Simulation summary

3C-BaO3Ru, [111] axis strained uniaxially by +2% | DFT (PBEsol) (remark: doubtful) | net magnetic moment 0.24 μB per atom [expt.: unstrained BaO3Ru (3C cubic perovskite, Pm-3m): saturation moment per atom = 0.16 μB]
Co2Ni2Pt [No. 166], ε_biax = +1.6% in the (0001) plane | DFT (PBEsol) | net magnetic moment 1.03 μB per atom